Calculated properties

- Bi₃TeSe₂ (space group #164), P dopant on a Se site (P_Se) (site 2 of 2), doped with 8.33% phosphorus: PBE+D4 calculated electronic gap between occupied and empty levels 0.000 eV
- InGa₅As₆ (space group #25), neutral vacancy on the As sublattice (V_As) (site 3 of 4), 24 atoms per supercell: PBEsol average outward movement of the atoms coordinating the defect site -0.246 angstrom, largest displacement magnitude among host-lattice atoms 0.947 angstrom
- InAlB₂P₄ (space group #160), neutral vacancy on the Al sublattice (V_Al), 32 atoms per supercell: PW91 density of states within about 0.4 eV of the Fermi energy 0.209 states/eV per atom
- KNi2Se2 (space group I4/mmm), (100) surface, 5.8 Å film: r²SCAN surface energy σ 0.48 J/m2
- delafossite AgAlO₂ (space group #166), (11-20) surface plane, film thickness 5.8 Å: HSE06@PBE calculated direct band gap 2.838 eV
- ZnPS₃ (space group #12): r²SCAN+D3(BJ) orientationally averaged effective hole mass (harmonic average) 0.640 m0
- quartz-type GeO₂: LDA mean atomic volume 12.9 Å3/atom; vs experiment: volume 13.53 Å³/atom (diffraction)
- Hf₂ZrSe₅Te (space group #156), Bi dopant on a Te site (Bi_Te), 1 out of 4: rev-vdW-DF2 (remark: doubtful: it includes the strain energy of another functional's geometry) substitutional energy 1.46 eV
- In (space group #166), neutral monovacancy (V_In), 27 atoms per supercell: PBEsol density of states within about 0.4 eV of the Fermi energy 0.445 states/eV per atom
- BiSbSTe₂ (space group #160), two-dimensional crystal, 1-layer: HSE06@PBE (remark: doubtful) IP 5.29 eV
- 1T-PtSSe, two-dimensional crystal, 4 monolayers: PBE+D3(BJ) work function 5.58 eV
- ZrMoN₂ (space group #156), biaxially strained by -0.5% in the ordered crystal's own (0001) plane: PBEsol density of states within about 0.4 eV of the Fermi energy 0.488 states/eV per atom
- NaSn₂ (space group #69), (100) surface plane, film thickness 11.6 Å: LDA calculated energy gap 0.00 eV
- BiCuSeO (space group #129): PBE mean atomic volume 17.8 Å3/atom
- HfSi₄C₅ (space group #82), (100) surface plane, film thickness 7.1 Å: MS2 (remark: doubtful: it includes the strain energy of another functional's geometry) surface energy σ 3.61 J/m2
- body-centered cubic V, (110) surface plane, film thickness 6.4 Å: EAM (force field) surface energy σ 2.12 J/m2; vs experiment: V (bcc, Im-3m): mean surface energy 2.5 J/m²
- Mg₅Se₂Te₃ (space group #12), (100) surface plane, film thickness 9.2 Å: PBE E_vac − E_CBM 3.66 eV
- La₂O₂Te (space group #139), (101) surface plane, film thickness 11.8 Å: PBE E_vac − E_CBM 1.15 eV
- HfSi₃O₈ (space group #12): HSE06@PBE calculated widest band gap in the vicinity of the Fermi level 5.492 eV, calculated electronic gap between occupied and empty levels 5.492 eV
- CoC₂N₂S₂ (space group #12), two-dimensional crystal, 2 monolayers: rev-vdW-DF2 work function 4.84 eV
- In₂PSb (space group #166), (11-20) surface plane, film thickness 5.9 Å: PBEsol (remark: doubtful) density of states within about 0.2 eV of the Fermi energy 0.658 states/eV per atom
- ZnSnPAs (space group #9): PET-OMAD-S (machine-learned potential) mean atomic volume 23.6 Å3/atom
- Mg₅AgAuZn₅ (space group #6): PBEsol mixing energy relative to Mg₅Ag₂Zn₅ and Mg₅Au₂Zn₅ in the Pm structure -5.418 meV/atom
- Ni₂SeTe (space group #99), two-dimensional crystal, 1-layer: LDA density of states within about 0.2 eV of the Fermi energy 1.335 states/eV per atom
- Mg₃STe₂ (space group #164), (11-20) surface plane, film thickness 6.0 Å: PET-OMat-S (machine-learned potential) surface energy σ 0.59 J/m2
- AlB₂P₂As (space group #156), (11-20) surface plane, film thickness 8.3 Å: PBEsol (remark: doubtful: the gap is so narrow that the bands may be crossed or inverted) calculated direct band gap 0.390 eV
- In₄PAs₂Sb (space group #65), neutral P antisite on the In site (P_In) (next to 2 As, 2 P and 2 Sb), 32-site supercell, all Δμ = 0 relative to the elemental phases: PBEsol E_form 0.51 eV
- BeGeAs₂ (space group #160): SevenNet-l3i5 (machine-learned potential) ΔH_f -0.15 eV per atom
- zinc-blende InSb (space group F-43m), (110) surface, 9.2 Å film: r²SCAN surface energy σ 0.44 J/m2
- KLuS₂ (space group #166), (11-20) surface plane, film thickness 4.0 Å: r²SCAN E_vac − E_CBM 2.13 eV
- CdSnO3 (space group C2/m): HSE06@PBE calculated energy gap 2.07 eV; vs experiment: CdSnO3 (Pnma): optical gap 3.0 eV (at an unstated temperature)
- TiSnSe₄ (space group #10), two-dimensional crystal, 1-layer: PBE+D3(BJ) energy of cleavage 0.42 J/m2